First-principles data

Compound & Symmetry & System & Theory & Remark & Result & measured \\
\hline
Nb$_{3}$Ta$_{5}$C$_{8}$ & R3m & uniaxial [0001] strain of +0.75% & DFT (PBE) & - & average strain perpendicular to the loading direction -0.195 % & - \\
In$_{3}$La & Pm$\bar{3}$m & - & DFT-LDA & - & density of states within about 0.2 eV of the Fermi energy 0.518 states/eV per atom & - \\
EuAl2Si2 & P-3m1 & +1.5% uniaxial strain along [0001] & DFT (PBE) & - & highest spin magnetic moment among all atomic sites 6.509 μB; strain-induced change in total energy 1.100 meV per atom; stress along the uniaxial loading direction (positive for tension) 1.248 GPa & - \\
Nb2PtS2Se4 & P3m1 & - & DFT-LDA & - & density of states within about 0.2 eV of the Fermi energy 0.502 states/eV per atom & - \\
TaW$_{3}$GeSi$_{7}$ & Imm2 & - & DFT (PBE) & - & density of states within about 0.4 eV of the Fermi energy 0.242 states/eV per atom & - \\
Ag$_{2}$K$_{2}$SeTe & P4mm & +2% equibiaxial strain in (001), other strain components zero & PET-OMat-S (machine-learned potential) & without LO-TO splitting & highest phonon wavenumber at q = 0 (without LO–TO splitting) 119 cm⁻¹ & - \\
ZnCdO$_{2}$ & R3m & biaxial ε$_{∥}$ = +1.5%, (10$\bar{1}$0) plane & DFT (PBE) & - & computed VBM–CBM gap 0.0 eV & - \\
Y$_{2}$Tl$_{2}$S$_{3}$O & Pm & biaxial ε$_{∥}$ = -1%, (001) plane & PET-MAD-S 1.6 (machine-learned potential) & - & strain-induced change in total energy 1.943 meV per atom; mean in-plane stress σ$_{∥}$ (positive = tensile) -1.232 GPa & - \\
CsCl-type FeCo & - & - & DFT (PBEsol) & - & θ$_{D}$ from the mean sound velocity 504.6 K & - \\
Al2NI & P-6m2 & - & HSE06 hybrid DFT & - & computed VBM–CBM gap 0.0 eV & - \\
Pt$_{5}$Th & P6/mmm & - & PET-OMat-S (machine-learned potential) & - & bulk modulus B 194 GPa & - \\
B2 RuNb & Pm$\bar{3}$m & - & DFT (PBE) & - & atomic volume 16 A^3/atom & volume = 16.14 Å³/atom (diffraction) \\
Mo3TaS6Se2 & P3m1 & -4.5% biaxial strain in the (0001) plane, other dimensions held & GFN1-xTB (tight binding) & - & density of states within about 0.4 eV of the Fermi energy 0.227 states/eV per atom; strain-induced change in total energy 45.66 meV per atom; mean in-plane stress σ$_{∥}$ (positive = tensile) -9.895 GPa & - \\
TaGeC2 & P63mc & - & PET-MAD-S 1.6 (machine-learned potential) & - & atomic volume 13 A^3/atom & - \\
SnSi$_{3}$O$_{8}$ & Cmmm & uniaxial [100] strain of +2.4% & DFT (PBEsol) & without LO-TO splitting & highest phonon wavenumber at q = 0 (without LO–TO splitting) 891 cm⁻¹ & - \\
Pt$_{2}$TiSe$_{6}$ & P$\bar{3}$m1 & biaxial ε$_{∥}$ = -1.2%, (0001) plane & PBE+D3(BJ) & - & lattice parameter a 3.643 Å; cell parameter along the c axis 15.87 Å; crystal density 8.302 g/cm^3; nearest-neighbor distance averaged over all atoms 2.525 Å; minimum distance from Ti to its nearest neighbors 2.578 Å; d$_{max}$ from Ti to its first coordination shell 2.578 Å & - \\
SiC2 & P-3m1 & +0.5% biaxial strain in the (0001) plane & PBEsol0 & - & computed direct band gap 3.793 eV & - \\
tetragonal TaMoCuAl5 & P4/mmm & -3% equibiaxial strain in (001), other strain components zero & optB88-vdW & - & density of states within about 0.2 eV of the Fermi energy 0.334 states/eV per atom & - \\
NbRuBa$_{2}$O$_{6}$ & Fm$\bar{3}$m & - & MACE-MPA-0 (machine-learned potential) & - & softest optical mode frequency at q = 0 (negative if unstable) 114.4 cm⁻¹ & - \\
Co$_{3}$RuSi$_{8}$ & Cmmm & biaxial ε$_{∥}$ = -1.5%, (001) plane & DFT (PBEsol) & - & atomic volume 13 A^3/atom & - \\
BaCsI$_{3}$ & Pnma & uniaxial [001] strain of -1.5% & DFT (PBEsol) & - & electron effective mass 0.91 mₑ & - \\
BiNi & P6$_{3}$/mmc & fixed NiSb cell & DFT (PBEsol) & - & nearest-neighbor distance averaged over all atoms 2.564 Å; average Bi-site bond length (6 nearest neighbors) 2.592 Å & - \\
HgMn2SSe2 & Imm2 & - & MACE-MPA-0 (machine-learned potential) & without LO-TO splitting & highest phonon wavenumber at q = 0 (without LO–TO splitting) 257 cm⁻¹ & - \\
Sc2TlP3 & P-6m2 & at 5 GPa & AM05 & doubtful & density of states within about 0.2 eV of the Fermi energy 0.279 states/eV per atom & - \\